Calculated properties

Ba2CdRuO6 (space group C2/m) / PBEsol+DMFT at 600 K / magnetic ions' share of the states at the poorer edge of the gap by DMFT, taken as 0 if there is no gap or a wide band sets it 0.00 %
TcFe3Si8 (space group P4/mmm) / r2SCAN meta-GGA / shear modulus 118 GPa / Young's modulus 288 GPa
Nb4CrSi3 (space group I4/mcm) / r2SCAN meta-GGA / shear modulus 114 GPa / Young's modulus 284 GPa
TiFe6Ge6 (space group P6/mmm) / r2SCAN meta-GGA / shear modulus 89 GPa / Young's modulus 222 GPa
skutterudite CeRu4As12 / r2SCAN meta-GGA / largest atomic moment 0.82 μB / magnetisation 0.00 T / size of the spin polarisation at Fermi level 0.00 % / lead of parallel spins over the best other order -27 meV per magnetic atom
hexagonal Li3P (space group P63/mmc) / r2SCAN meta-GGA / bulk modulus 41 GPa; vs expt.: bulk modulus = 30 GPa (hexagonal Na3As-type, powder, 300 K, XRD pressure-volume data)
MgB2O4 (space group C2/c) / derived from the RPA on the volume (on r2SCAN's orbitals) / density by the RPA 3.339 g/cm³
hexagonal CaAl2O4 / HSE06 hybrid DFT / computed band gap 5.99 eV
Cd2Ge2As3P (space group C2), start: r²SCAN, carriers: electrons / G0W0@r2SCAN, with spin-orbit coupling where it matters, averaged at 300 K / mean electron mass by G0W0 0.06 mₑ
LiMnO4·3H2O (space group P6_3mc) / r2SCAN+rVV10 / density 2.28 g/cm³ / energy above competing phases 46 meV/atom / cohesive energy 3.87 eV/atom; vs expt.: density = 2.06 g/cm³
BaZnCoF7 (space group P2_1/c) / r2SCAN+U / formation energy -2.95 eV/atom
Ti2Ni (space group I4/mmm), (213) slab, nonmagnetic calculation / r2SCAN meta-GGA / work function 3.66 eV
ZnSb2O6 (space group P42/mnm), (110) surface / r2SCAN meta-GGA / ionization energy 7.60 eV
D019 Mn3Ga / r2SCAN meta-GGA / shear modulus 61 GPa / Young's modulus 148 GPa
ScHf4NbSi4 (space group P4/m), (201) slab / r2SCAN meta-GGA / surface energy 2.02 J/m2
Ba3Mo2O8 (space group C2/c) / HSE06 hybrid DFT / computed least direct gap 2.19 eV
CaV3O7 (space group Pnma) / r2SCAN meta-GGA / largest atomic moment 0.69 μB / magnetisation 0.00 T / lead of parallel spins over the best other order -3 meV per magnetic atom
Li2InAlSe4 (space group I-4) / r2SCAN meta-GGA / volume 24.7 Å³/atom
V3AlC2 (space group P6_3/mmc) / r2SCAN meta-GGA / net magnetic moment 0.00 μB/atom
CaCrO4 (space group I41/amd) / HSE06 hybrid DFT / computed band gap 3.70 eV
KGeON (space group Pca2_1) / r2SCAN meta-GGA / net magnetic moment 0.00 μB/atom
Mn3CuAl4 (space group Pmmm) / r2SCAN meta-GGA / largest atomic moment 3.04 μB / magnetisation 0.00 T / size of the spin polarisation at Fermi level 0.00 % / lead of parallel spins over the best other order -6 meV per magnetic atom
inverse Heusler Fe2CoGa / PBEsol+DMFT at 600 K with a fixed double counting, paramagnetic / paramagnet's gap by DMFT 0.0 eV / largest instantaneous local moment along one axis by DMFT 2.69 μB / lasting local moment by DMFT 2.43 μB
YMoFe11 (space group Imm2), (100) slab / r2SCAN meta-GGA / work function 3.90 eV
KTlSe3 (space group Cmc2_1) / HSE06 hybrid DFT / computed band gap 1.05 eV
cubic Gd2O3 / r2SCAN meta-GGA / density 7.64 g/cm³ / energy above competing phases -473 meV/atom / cohesive energy 7.03 eV/atom; vs expt.: density = 7.65 g/cm³ (cubic, theoretical density)
V2Se (space group P4/nmm) / PBEsol+DMFT at 600 K with a fixed double counting / magnetic ions' share of the states at the poorer edge of the gap by DMFT, taken as 0 if there is no gap or a wide band sets it 0.00 %
KAlTe2 (space group I4/mcm) / evGW0 / computed band gap 3.30 eV
BiZnO2Cl (space group P2_1/m) / r2SCAN meta-GGA / density 6.09 g/cm³ / energy above competing phases 56 meV/atom / cohesive energy 3.59 eV/atom
Th2Si3 (space group Imm2) / r2SCAN meta-GGA / volume 23.5 Å³/atom
Ca6ZrO8 (space group Fm-3m) / diffusion Monte Carlo on cohesion (with LDA's fixed nodes, against r2SCAN) / correction by diffusion Monte Carlo to the cohesive energy -0.19 eV per atom
HfZn3Ga3 (space group R-3m), (0001) slab / r2SCAN meta-GGA / surface energy 1.02 J/m2